First-principles data

MnSiSb2 (space group P3m1) by MACE-MPA-0 (machine-learned potential) (remark: doubtful: it relaxed to a cell whose proportions differ from the given one's by over 8%) → K_0 36 GPa
LaIrSi3 (space group I4mm), (100) facet, 8.5-Å-thick slab by PBEsol → surface formation energy 1.44 J/m^2
PtSb2 (space group P-3m1), (10-10) facet, 6.9-Å-thick slab by PBE+D3(BJ)-ATM+SOC → DOS near E_F (about ±0.2 eV) 0.684 states/eV per atom
LiNbO3-type LiTaO3 by GW (G0W0@PBEsol) → calculated electronic band gap 5.49 eV [experimental value: band gap = 4.8 eV (powder, UV-vis diffuse reflectance)]
Cs2PdI6 (space group I4/mmm), (100) facet, 9.2-Å-thick slab by HSE06@PBE → electron affinity (EA) 4.77 eV
Ga4N3As (space group Cm) by PBEsol → average volume per atom 13.8 A^3/atom
Pb3Ge8C (space group Pm), P_Ge (site 7 of 8), dopant: P, 12.5% by LDA → DOS near E_F (about ±0.4 eV) 0.330 states/eV per atom
Si2CGe (space group Pmm2), Ga_Si (next to 2 Ge and 2 Si), 1 out of 16 by PBE → substitutional energy -0.18 eV
CSi7 (space group R3m), (11-20) facet, 9.1-Å-thick slab by LDA → electron work function 4.99 eV
ordered Sn0.5Ge0.25Si0.25O2 (space group C2), Si_Sn⁰, 24 atoms/cell by HSE06@PBE → calculated largest energy gap near the Fermi level 4.810 eV, calculated occupied-unoccupied gap 4.810 eV
ordered PtGe0.5Si0.5 (space group Pmn21), (100) facet, 9.1-Å-thick slab by rSCAN → electron work function 4.96 eV
ordered Hf0.5Zr0.5O2 (space group P-4m2), Bi_Hf, dopant: Bi, 25% by AM05 → calculated largest energy gap near the Fermi level 3.193 eV, calculated occupied-unoccupied gap 0.083 eV